DFT results

Ti2In (Cmcm, #63) / HSE06 / calculated band-gap energy: 0.00 eV
Pt3S2Se2Te2 (P3m1, #156), ε = +3% along [11-20], all other strain components zero / rev-vdW-DF2 / calculated band-gap energy: 0.00 eV
YZnAl (P63/mmc, #194), -3.6% (0001) biaxial strain, out-of-plane dimension fixed / vdW-DF-cx / calculated band-gap energy: 0.00 eV
CsNaMnCl4Br2 (I-4m2, #119) / HSE06 / calculated band-gap energy: 1.41 eV
MnTe (F-43m), -0.75% biaxial strain in the (111) plane / r²SCAN / calculated band-gap energy: 0.64 eV; vs lab value: MnTe (zincblende, F-43m): band gap = 3.18 eV (film, 10 K)
inverse Heusler Fe2CoSi / GAM / calculated band-gap energy: 0.00 eV
Co2B (dicobalt boride) (I4/mcm, #140), uniaxial strain ε = +0.5% along [110] / HSE12s (remark: doubtful: the cell isn't fully relaxed) / calculated band-gap energy: 0.00 eV; vs lab value: unstrained Co2B (I4/mcm): band gap = 0 eV (a metal, no gap)
ordered InAs0.375Sb0.625 (C222, #21) / r²SCAN / calculated band-gap energy: 0.00 eV
LiGe2P3 (Cc, #9) / HSE06 / calculated band-gap energy: 1.26 eV
OsTlBr6 (R-3m, #166), uniaxial strain ε = -1.5% along [11-20] / PBEsol / calculated band-gap energy: 0.37 eV
PtCu2Al3 (P-3m1) / HSE06 / calculated band-gap energy: 0.00 eV
Ir3Zn4 (R-3m, #166) / HISS / calculated band-gap energy: 0.00 eV
AlRhCu2Ni2 (Imm2, #44) / MVS / calculated band-gap energy: 0.00 eV
ordered CaSe0.8Te0.2 (I4/m, #87) / sX-LDA / calculated band-gap energy: 2.52 eV
Si (Ia-3) / WC / calculated band-gap energy: 0.00 eV; vs lab value: band gap = 0.03 eV (far-infrared transmission)
Li4HF3 (Pm-3m, #221), uniaxial strain ε = -0.75% along [111] / HSE06 / calculated band-gap energy: 8.66 eV
In2GaAlN4 (Imm2) / PBEsol / calculated band-gap energy: 0.38 eV
CsHSb2MoO9 (P21/c, #14) / DD-r²SCANH+SOC / calculated band-gap energy: 5.12 eV
SnS2 (stannic sulfide) (Fd-3m, #227), under 2 GPa pressure / PBEsol+D3(BJ) / calculated band-gap energy: 0.72 eV; vs lab value: SnS2 (P-3m1) at ambient pressure: band gap = 2.2 eV (298 K, direct)
RbYIn2Br6 (R3, #146), biaxial ε_∥ = -1.6%, (10-10) plane / HSE06 / calculated band-gap energy: 4.11 eV
Zn4AlGaO7 (P63/mmc, #194), biaxial ε_∥ = +3%, (0001) plane / HSE06 / calculated band-gap energy: 3.01 eV
Ga2ClBr5 (Pm) / HSE06+D3 / calculated band-gap energy: 4.70 eV
BeAg2SnSe4 (I-42m, #121), +2% (001) biaxial strain, out-of-plane dimension fixed / HSE06 / calculated band-gap energy: 0.67 eV
Bi2TeO6 (Cmce, #64), biaxial ε_∥ = -3%, (100) plane / HSE06 / calculated band-gap energy: 2.89 eV
CdV2O4 (Cmcm, #63) / PBEsol (remark: not the ground state) / calculated band-gap energy: 0.00 eV
BaLa2Ir (R-3m, #166), +1% (0001) biaxial strain, out-of-plane dimension fixed / r²SCAN / calculated band-gap energy: 0.00 eV
Ba6NiAu (P-31c), +1.5% shear strain between [1-100] and [0001] / PBEsol / calculated band-gap energy: 0.00 eV
Cd4SnS3Te2 (R3m) / HSE06 / calculated band-gap energy: 0.00 eV
Li2HgSiSe4 (Fmm2) / HSE06 / calculated band-gap energy: 2.20 eV
2H-niobium(IV) sulfide, uniaxial strain ε = -1% along [11-20] / PBEsol+DMFT / calculated band-gap energy: 0.00 eV; vs lab value: unstrained NbS2 (2H, P63/mmc): band gap = 0 eV (a metal, no gap)
IrCo5Ni (Cmcm, #63) / HSE06 / calculated band-gap energy: 0.00 eV
CeNiGe (P63/mmc, #194) / HSE06 / calculated band-gap energy: 0.51 eV